DFT results

With vdW-DF2, we obtain for lithium hexafluorostannate (P-31m) a formation energy of -3.0 eV per atom.
With PBEsol, we obtain for K2Na2TiTe4 (C222) (remark: doubtful) an average electron effective mass of 1.62 m_0.
Calculations on Rb2PbZn2S4 (C2/m) with PBEsol yield a formation energy of -0.9 eV per atom.
With SevenNet-0 (machine-learned potential), we obtain for HfTaAl2 (Cmmm) (remark: doubtful: it relaxed to a cell whose proportions differ from the given one's by over 8%) a volume per atom of 18 Å3/atom.
With PBEsol, we obtain for YScZr (P3m1) a lattice parameter a of 3.283 angstrom, a c of 8.067 angstrom, a density of 4.963 g cm⁻³ and a mean nearest-neighbour (NN) spacing of 3.176 angstrom.
With HISS, we obtain for SrMgZnGa2 (I-4m2) (-0.75% biaxial strain in the (110) plane) (remark: without LO-TO splitting) a highest Γ-point phonon frequency of 247 cm^-1.
Calculations on post-perovskite magnesium metasilicate (-2% uniaxial strain along [010]) with PET-OMat-S+D3(BJ) (machine-learned potential) yield a Tr(κL)/3 at 300 K of 19.68 W m⁻¹ K⁻¹ and an average lattice thermal conductivity of the isotopically pure crystal at 300 K of 20.07 W m⁻¹ K⁻¹. As measured, unstrained MgSiO3 (enstatite, Pbca) has a thermal conductivity of 4.34 W/(m K) (293 K).
Calculations on Ti4CuInC2 (P-6m2) with PET-OMAD-S (machine-learned potential) (remark: without LO-TO splitting) yield a highest Γ-point phonon frequency of 642 cm^-1.
With optB86b-vdW, we obtain for TaPt (Cmcm) a density of states N(E) averaged over approximately EF ± 0.2 eV of 0.851 states/eV per atom and a mean magnitude of the group velocity on the Fermi surface of 3.453 10⁵ m/s.
With vdW-DF-C09, we obtain for PtNiSi (P3m1) (+3.6% uniaxial strain along [1-100]) (remark: doubtful: it relaxed to a cell whose proportions differ from the given one's by over 8%) a density of states N(E) averaged over approximately EF ± 0.2 eV of 0.490 states/eV per atom, a strain-induced change in total energy of 5.802 meV per atom and a uniaxial stress σ (positive in tension) of 3.262 GPa.
With BEEF-vdW, we obtain for ZnSn5 (Cmmm) a density of states N(E) averaged over approximately EF ± 0.2 eV of 0.559 states/eV per atom.
With HSE06, we obtain for Ag3Cu (P4/mmm) a density of states N(E) averaged over approximately EF ± 0.2 eV of 0.222 states/eV per atom.
Calculations on Cu7Al (Fm-3m) with r2SCAN yield an e-ph coupling constant of 0.181 and an electronic mean free path at T = 300 K of 24.70 nm.
With PET-OMat-S (machine-learned potential), we obtain for silicon diselenide (C222_1) a volume per atom of 30 Å3/atom. Measurements on SiSe2 (Ibam) find a volume of 28.25 Å³/atom (diffraction).
Calculations on YMnIr2Al (I-4m2) with r2SCAN (remark: not the ground state; without LO-TO splitting) yield a highest Γ-point phonon frequency of 314 cm^-1.
Calculations on Al5SbAs4 (Immm) with HSE06 yield a density of states N(E) averaged over approximately EF ± 0.2 eV of 0.256 states/eV per atom.
Calculations on VGeO4 (I-4) with HSE06 yield a calculated Eg of 2.8 eV.
With PBEsol, we obtain for Ba2AgAu4Sb3 (P-4m2) a density of states N(E) averaged over approximately EF ± 0.2 eV of 0.279 states/eV per atom.
With AK13, we obtain for Mg3HgZn2Te6 (P3m1) a reciprocal of the direction-averaged inverse hole effective mass of 0.413 m_0.
Calculations on AgCuAl2 (P6_3mc) with MACE-MPA-0 (machine-learned potential) yield a lowest zone-center optical phonon frequency (negative if imaginary) of 29.07 cm^-1.
Calculations on ordered Na0.25Li0.5K0.25I (I-42m) with r2SCAN yield an average electron effective mass of 0.38 m_0.
Calculations on CoIn4 (Pm-3m) with LDA yield a density of states N(E) averaged over approximately EF ± 0.2 eV of 0.465 states/eV per atom.
Calculations on RbZnAs (P4/nmm) with N12 yield a B0 of 15 GPa.
With r2SCAN, we obtain for calcio-olivine (C2S) a static εr of 8.